Simulation summary

When HfAl$_2$MgO$_6$ [R3] is calculated with r²SCAN, the density is 6.037 g/cm³, the mean distance to the nearest neighbour is 1.904 Å, the lattice constant a is 5.033 Å, the lattice constant c is 13.27 Å and the mean distance from the Hf site to its 6 nearest neighbours is 2.095 Å.

We ran r²SCAN on CuCd$_3$ [P4/mmm] and found that its density is 8.913 g/cm³, its mean distance to the nearest neighbour is 2.833 Å, its lattice constant a is 3.072 Å, its lattice constant c is 7.910 Å and its mean distance from the Cd site to its 12 nearest neighbours is 3.031 Å.

We ran HSE06 on Sc4S3O4 [Amm2] and found that its density is 3.642 g/cm³, its mean distance to the nearest neighbour is 2.138 Å, its lattice constant a is 7.810 Å, its lattice constant b is 3.508 Å, its lattice constant c is 11.32 Å and its mean distance from Sc to its 4 nearest neighbours is 2.096 Å.

When Li$_3$Nb$_4$ [P6/mmm] is calculated with r²SCAN, the density is 5.629 g/cm³, the mean distance to the nearest neighbour is 2.541 Å, the lattice constant a is 4.936 Å, the lattice constant c is 5.487 Å and the mean distance from the Li site to its 4 nearest neighbours is 2.468 Å.

When Ba4TeS3 [Pm-3m] is calculated with r²SCAN, the density is 4.442 g/cm³, the mean distance to the nearest neighbour is 3.306 Å, the lattice constant a is 6.611 Å, the mean distance from Te to its 6 nearest neighbours is 3.306 Å and the mean distance from S to its 6 nearest neighbours is 3.306 Å.

We ran PBEsol on AuGa [P21/m] and found that its density is 12.92 g/cm³, its mean distance to the nearest neighbour is 2.579 Å, its lattice constant a is 3.591 Å, its lattice constant b is 3.670 Å, its lattice constant c is 5.206 Å and its β of the conventional cell is 92.39 °.

When Zr2VMoGa2 [P-4m2] is calculated with r²SCAN, the density is 7.446 g/cm³, the mean distance to the nearest neighbour is 2.690 Å, the lattice constant a is 3.741 Å, the lattice constant c is 7.469 Å and the mean distance from the Zr site to its 5 nearest neighbours is 2.788 Å.

When W$_2$SSe$_3$ [P-1] is calculated with r2SCAN+rVV10, the density is 8.366 g/cm³, the mean distance to the nearest neighbour is 2.477 Å, the lattice constant a is 6.524 Å, the lattice constant b is 6.731 Å, the lattice constant c is 6.951 Å and the mean distance from the W site to its 6 nearest neighbours is 2.537 Å.

When Al$_3$CuW$_4$ [P3m1] is calculated with r²SCAN, the density is 12.00 g/cm³, the mean distance to the nearest neighbour is 2.703 Å, the lattice constant a is 2.793 Å, the lattice constant c is 18.03 Å and the mean distance from the W site to its 12 nearest neighbours is 2.812 Å.

When SrCaAuAl [Amm2] is calculated with r²SCAN, the density is 4.984 g/cm³, the mean distance to the nearest neighbour is 2.900 Å, the lattice constant a is 4.550 Å, the lattice constant b is 4.430 Å, the lattice constant c is 11.63 Å and the mean distance from the Al site to its 2 nearest neighbours is 2.601 Å.

When MgP [P-62m] is calculated with r²SCAN, the density is 2.464 g/cm³, the mean distance to the nearest neighbour is 2.552 Å, the lattice constant a is 6.926 Å, the lattice constant c is 5.380 Å and the mean distance from the Mg site to its 6 nearest neighbours is 2.678 Å.

When Bi$_2$Ag$_2$SeSF$_4$ [Amm2] is calculated with HSE06, the density is 6.413 g/cm³, the mean distance to the nearest neighbour is 2.349 Å, the lattice constant a is 7.225 Å, the lattice constant b is 3.900 Å, the lattice constant c is 15.08 Å and the mean distance from S to its 2 nearest neighbours is 2.357 Å.

We ran PBEsol on HfGeO$_4$ [Pmn2$_1$] and found that its density is 8.340 g/cm³, its mean distance to the nearest neighbour is 1.882 Å, its lattice constant a is 3.283 Å, its lattice constant b is 5.936 Å, its lattice constant c is 6.438 Å and its mean distance from the Ge site to its 9 nearest neighbours is 2.467 Å.

Experiment gives NaHS (P21/m) a = 3.916, b = 4.454, c = 5.938 Å (4 K, neutron powder diffraction, on the paper's own axes). Experiment gives NaHS (rhombohedral, R-3m) a density of 1.79 g/cm³. We ran r²SCAN on NaHS [P2$_1$/m] and found that its density is 1.828 g/cm³, its mean distance to the nearest neighbour is 1.770 Å, its lattice constant a is 3.909 Å, its lattice constant b is 4.451 Å, its lattice constant c is 5.942 Å and its β of the conventional cell is 99.81 °.

When Ga$_2$Ni$_3$W [P4/mmm] is calculated with r²SCAN, the density is 11.27 g/cm³, the mean distance to the nearest neighbour is 2.513 Å, the lattice constant a is 2.728 Å, the lattice constant c is 9.887 Å and the mean distance from the Ga site to its 12 nearest neighbours is 2.570 Å.

We ran r²SCAN on Ba$_3$GeO [Pm-3m] and found that its density is 5.369 g/cm³, its mean distance to the nearest neighbour is 2.907 Å, its lattice constant a is 5.370 Å and its mean distance from the Ge site to its 12 nearest neighbours is 3.797 Å.